First-principles data

We ran DD-r2SCANH on Ga2CuLiS4 (#121) and found that its theoretical band gap is 2.81 eV.
We ran r2SCAN+D3(BJ) on wolframite-type ScNbO4 (P2/c) (+3% biaxial strain in the (001) plane) (remark: without LO-TO splitting) and found that its ω_max(Γ) is 797 cm^-1.
When ordered Rb0.5Na0.5AgTe (#164) is calculated with PBEsol, the elastic stiffness coefficient c13 is 17.13 GPa, the elastic stiffness coefficient c33 is 20.72 GPa, the elastic stiffness coefficient c44 is 12.37 GPa, the VRH Poisson's ratio is 0.272, the polycrystalline longitudinal sound velocity is 2.899 km/s and the shear sound speed (polycrystalline) is 1.621 km/s.
When unstrained Pt (Fm-3m) is measured, the band gap is 0 eV (a metal, no gap). We ran r2SCAN on fcc Pt (+3% [111] uniaxial strain) and found that its theoretical band gap is 0.00 eV.
We ran HSE06 on CsRbH4N2 (Pm) and found that its theoretical band gap is 3.29 eV.
When GaCdCuS3 (#8) is calculated with HSE06, the a-axis lattice constant is 12.92 Å, the lattice parameter b is 3.866 Å, the lattice parameter c is 5.577 Å, the density is 4.511 g/cm³, the average nearest-neighbor distance is 2.324 Å and the lattice angle β of the conventional cell is 115.4 °.
We ran PET-OMAD-S (machine-learned potential) on Sb3GaPAs3 (#160) and found that its heat of formation is 0.07 eV per atom.
When ordered AlP0.2As0.6Sb0.2 (#44) is calculated with PBEsol, the heat of formation is -0.37 eV per atom.